When Pt (Fm-3m) is measured, the work function is 5.32 eV (Richardson plot, thermionic emission).
Q: What does LDA give for the (10-10) surface of hcp Pt (P63/mmc) (12.0-Å-thick slab)?
A: The work function φ is 5.96 eV.

Task: estimate the SevenNet-l3i5 (machine-learned potential) result for the (010) surface of SiTi (Cmmm) (6.2-Å-thick slab).
Answer: surface energy γ 1.18 J/m^2

Q: What does PBEsol give for the (001) surface of Si (5.4 Å film with H-terminated surfaces)?
A: The CBM depth below vacuum is 3.46 eV.

Q: What does MACE-MPA-0 (machine-learned potential) give for a neutral O vacancy (site 2 of 4) in LaTaO4 (Cmc21) (24-atom cell, from the pure elements)?
A: The defect formation energy is 6.43 eV.

Task: estimate the PBEsol result for a neutral Zn-on-Mg antisite defect (site 2 of 2) in CdMgO3Zn (P3m1) (36-atom simulation cell, with respect to the elemental phases).
Answer: defect formation energy 2.41 eV

Q: What does rSCAN give for Ga4S2SeTe (Pm)?
A: The atomic volume is 26.2 Å^3/atom.

Task: estimate the PBE+D3(BJ) result for a two-dimensional crystal of S2Se3Sn3Te (Cm) (1 monolayer).
Answer: average DOS within approximately ±0.2 eV of the Fermi level 0.163 states/eV per atom

Q: What does PBE give for the (100) surface of CrMoO4 (Cmmm) (13.0-Å-thick slab) (remark: not the ground state)?
A: The surface energy γ is 0.92 J/m^2.

Q: What does PBE give for a neutral Se-on-Mg antisite defect in kieserite-type H2MgO5Se (C2/c) (36-atom simulation cell, with respect to the elemental phases)?
A: The defect formation energy is 7.53 eV.

Q: What does PET-OMAD-S (machine-learned potential) give for a neutral Mo vacancy defect in MoSe4Ta (P-6m2) (24-atom simulation cell, with respect to the elemental phases) (remark: doubtful: it includes the strain energy of another functional's geometry)?
A: The defect formation energy is 5.08 eV.

When N4Sn3 (Fd-3m) is measured, the ionisation energy is 5.9 eV (film).
Q: What does PBE+D3 give for the (0001) surface of beta-N4Sn3 (6.9-Å-thick slab)?
A: The VBM depth below vacuum is 5.80 eV.

Task: estimate the LDA result for a thin film exposing the (110) face of AgAu5 (slab thickness ca. 8 Å, Miller indices {210} in the underlying cubic lattice, Pt substitution at the outermost Au positions).
Answer: work function φ 5.56 eV

Q: What does PBE give for Ag3BiSe3 (R3c)?
A: The electron effective mass is 0.39 mₑ.

Task: estimate the PBE result for the (11-20) surface of PtCoO2 (R-3m) (4.3 Å film).
Answer: mean nearest-neighbor separation 1.888 angstrom, film thickness measured between the outermost atomic centers 2.824 angstrom and shortest interatomic distance 1.849 angstrom

Q: What does PBE give for a neutral As vacancy defect (site 4 of 4) in As4Ga5Sb (Cm) (30-atom simulation cell, with respect to the elemental phases) (remark: doubtful)?
A: The defect formation energy is 2.76 eV.

Q: What does r2SCAN give for the (110) surface of Fe3Si (Fm-3m) (4.0 Å film)?
A: The average DOS within approximately ±0.2 eV of the Fermi level is 1.003 states/eV per atom, the spin polarisation of the electronic states near the Fermi level is -48.91 % and the largest on-site spin moment is 2.889 Bohr magnetons.

Q: What does r2SCAN give for the (010) surface of Pt2SeTe3 (Cm) (8.0-Å-thick slab)?
A: The work function φ is 4.99 eV.

Measurements on BN (cubic, F-43m) find an electron affinity of -0.3 eV.
Task: estimate the HSE06@PBE result for the (10-10) surface of wurtzite BN (11.1-Å-thick slab).
Answer: CBM depth below vacuum 1.98 eV

Q: What does PBE give for a thin film exposing the (10-10) face of CGaTa2 (film thickness ~8 Å, plane indexed on the ordered lattice, Mg replacing the outermost Ga atoms)?
A: The work function φ is 3.46 eV.

Q: What does PBEsol give for La4Al3GaO12 (R-3)?
A: The E_form is -3.25 eV atom⁻¹.

Q: What does r2SCAN+D3(BJ) give for a two-dimensional crystal of S2Si (P42/nmc) (3 layers thick)?
A: The electron effective mass is 0.27 mₑ.

Task: estimate the SevenNet-0 (machine-learned potential) result for a Cd-on-Ag substitution in AgO2Y (P63/mmc) (at a (0001) biaxial strain of +1.2% (ordered structure's axes), site fraction 1/8).
Answer: substitution energy -0.58 eV

Task: estimate the PBEsol result for the (110) surface of CoPd (Pmmm) (8.5-Å-thick slab).
Answer: surface energy γ 1.87 J/m^2

Task: estimate the HSE06 result for SrF2 (I4/mmm) (under -2.25% of biaxial strain in the (001) plane).
Answer: calculated widest gap in the density of states around EF 9.163 eV and calculated energy gap between occupied and unoccupied states 9.163 eV

Task: estimate the r2SCAN result for BaCuO2 (Cmcm).
Answer: cell parameter a 3.958 angstrom, b-axis length 16.50 angstrom, c-axis lattice parameter 4.036 angstrom, ρ 5.868 g/cm^3, mean nearest-neighbor separation 2.071 angstrom and shortest interatomic distance 1.872 angstrom

Task: estimate the r2SCAN+rVV10 result for a Te-on-S substitution (site 2 of 4) in NbS8SnW2 (P-6m2) (substituted fraction x = 1/24).
Answer: substitution energy 1.34 eV

Task: estimate the r2SCAN result for Ge5PbSi3Sn (Cm).
Answer: ρ 5.269 g/cm^3, mean nearest-neighbor separation 2.455 angstrom, cell parameter a 21.27 angstrom, b-axis length 4.087 angstrom, c-axis lattice parameter 5.830 angstrom and lattice angle β of the conventional cell 105.9 °

Experiment gives PtSe2 (1T trilayer, P-3m1) a band gap of 0.0 eV (few layers, film, 3 layers, 20 K, scanning tunneling spectroscopy).
Task: estimate the PBE result for a two-dimensional crystal of 1T-PtSe2 (P-3m1) (2 layers thick).
Answer: calculated Eg 0.26 eV

Q: What does PBEsol give for a neutral Te-on-S antisite defect in Hg4STe3 (Pmm2) (supercell of 32 atoms)?
A: The average outward displacement of the defect's nearest neighbors is 0.209 angstrom and the maximum change in position of a host atom is 0.231 angstrom.

Task: estimate the r2SCAN result for a neutral Sn-on-Ni antisite (site 2 of 2) in AgCu3Ni2Sn2 (Pm) (32-atom cell).
Answer: average DOS within approximately ±0.4 eV of the Fermi level 0.351 states/eV per atom

As measured, Cr2MnS4 (Fd-3m) has an ordered moment of 4.7 μB (powder, for Mn, 4.2 K, neutron diffraction).
Q: What does r2SCAN give for Cr2MnS4 (I41/amd)?
A: The largest on-site spin moment is 4.276 Bohr magnetons.

Q: What does PBEsol give for the (001) surface of rock-salt ZrC (Fm-3m) (7.0 Å film)?
A: The average DOS within approximately ±0.2 eV of the Fermi level is 0.194 states/eV per atom.